Compound, Space group, Case, Theory, Remark, Result, measured
Mn8 N1, Fm-3m, -, GGA-PBEsol, doubtful, B0 234 GPa, -
Cu3Au-type VPt3, -, -, RPA@PBEsol, doubtful: it includes the strain energy of another functional's geometry, enthalpy of formation -0.49 eV/atom, VPt3 (I4/mmm): formation enthalpy = -110 kJ/mol (direct synthesis calorimetry at 1473 K)
Mg1 S4 Sc2, R-3m, [11-20]–[1-100] shear strain: +1.8%, HSE06+D3(BJ), -, computed band gap 2.68 eV, "unstrained Mg1 S4 Sc2 (Fd-3m): band gap = 3.0 eV (powder, 300 K, optical)"
CrCu7, Fm-3m, -, GGA-PBEsol, -, density of states within about 0.2 eV of the Fermi energy 0.399 states/eV per atom; degree of spin polarisation around EF -19.39 %; G_VRH 51.94 GPa; Young's modulus E in the Hill approximation 140.4 GPa; stiffness matrix element C11 190.9 GPa; stiffness matrix element C12 141.2 GPa, -
B2 NiTi, Pm-3m, -, GGA-PBEsol, -, enthalpy of formation -0.36 eV/atom, formation enthalpy = -68 kJ/mol (B2)
MnAl2, P4/mmm, on the lattice of MnGa2, LDA, -, density of states within about 0.2 eV of the Fermi energy 0.895 states/eV per atom; mean Fermi velocity ⟨vF⟩ 2.705 10⁵ m/s; degree of spin polarisation around EF 26.75 %; maximum spin magnetic moment on a single atom 0.806 Bohr magnetons, -
C3H6N8, P-1, 1 GPa, r²SCAN, -, computed min. direct gap 4.353 eV, -
C16H2Br2F10N4, P-1, 2 GPa, AM05, -, computed band gap 1.84 eV, -
Mn1 N2 Pd1, I-42d, -, GGA-PBEsol, -, enthalpy of formation 0.00 eV/atom, -
Fe5 Ni1 Pt4, Pmmm, (001) plane strained biaxially by +2.4%, EAM (force field), -, ΔE vs. the undeformed cell 12.10 meV atom⁻¹; mean in-plane stress (negative in compression) 6.494 GPa, -
S1 Se5 Ti2 V1, P3m1, [11-20]–[1-100] shear strain: +1.5%, HSE06+D3(BJ), -, maximum spin magnetic moment on a single atom 1.487 Bohr magnetons, -
Fe4Pt3Ni, C2/m, -, r²SCAN, -, enthalpy of formation -0.29 eV/atom, -